| compound | symmetry | functional | remark | highest-frequency Γ mode without LO–TO splitting [cm-1] | measured |
|---|---|---|---|---|---|
| AlCNb₂ MAX phase | #194 | PBEsol, harmonic, on the crystal relaxed again in that | without LO-TO splitting | 655 | - |
| spinel zinc thiochromite | #227 | HSE06+D3 | D3 may have made this false; without LO-TO splitting | 398 | - |
| 1T-ZrS2 | P-3m1 | SCAN | without LO-TO splitting | 327 | highest zone-centre phonon 332.7 cm⁻¹ (1T trigonal (phase I), powder, Raman scattering) |
| B1 manganese(II) oxide | - | HSEsol | without LO-TO splitting | 259 | highest zone-centre phonon 262.1 cm⁻¹ (rock salt, paramagnetic, 300 K, inelastic neutron scattering) |